Computed values

crystal & space group & case & method & remark & result & measured \\
\hline
CoFe & P-3m1 & - & DFT (PBEsol) & doubtful & V/N 10.2 Å3/atom & CoFe (Pm-3m): volume = 11.66 Å³/atom (diffraction) \\
Na$_{3}$Li$_{3}$MnO$_{4}$ & P6$_{3}$mc & - & PBE+U & - & formation energy -1.70 eV per atom & - \\
L12 AgAu3 & Pm-3m & - & DFT (PBEsol) & - & V/N 16.8 Å3/atom & - \\
VW$_{2}$N$_{3}$ & P-6m2 & - & DFT-LDA & - & electronic density of states near the Fermi level (within about 0.2 eV) 0.461 states/eV per atom & - \\
In$_{2}$YAlN$_{4}$ & Pm & - & DFT (PBEsol) & - & V/N 14.5 Å3/atom & - \\
ZrCl$_{4}$ & P2/c & - & r²SCAN+rVV10 & doubtful & conduction-band effective mass 3.23 m0 & - \\
alpha-Ti & P6$_{3}$/mmc & uniaxial strain ε = +3% along [11-20] & DFT (PBEsol) & - & electronic density of states near the Fermi level (within about 0.2 eV) 1.123 states/eV per atom; mean Fermi speed 2.687 10⁵ m/s; E$_{strain}$ 4.797 meV atom⁻¹; axial stress under uniaxial loading (tensile positive) 2.794 GPa & - \\
α-quartz-type CO$_{2}$ & - & - & HSE03 & - & calculated smallest direct gap 8.329 eV & - \\
anatase-type SnO2 & I41/amd & -1.2% biaxial strain in the (001) plane & r2SCAN meta-GGA & - & static k value 8.8 & unstrained SnO2 (cassiterite, P42/mnm): static permittivity = 14 (natural mineral, dielectric-liquid separation method) \\
ordered Cd$_{0.5}$Zn$_{0.5}$Cl$_{2}$ & - & freestanding sheet & DFT (PBE) & - & a-axis length 3.742 angstrom; b-axis length 6.524 angstrom; average nearest-neighbour interatomic distance 2.529 angstrom; height difference Δz between the highest and lowest atoms 2.853 angstrom; shortest bond length from Cl to its first coordination sphere 2.486 angstrom; longest Cl bond length in the first coordination shell 2.658 angstrom & - \\
Pt2CoNi2Al5 & C2/m & +0.8% uniaxial strain along [010] & PET-OMat-S (machine-learned potential) & - & V/N 13.2 Å3/atom & - \\
YTi$_{2}$Pb$_{2}$Sb & P4mm & P = 2 GPa & AM05 & - & V/N 24.7 Å3/atom & - \\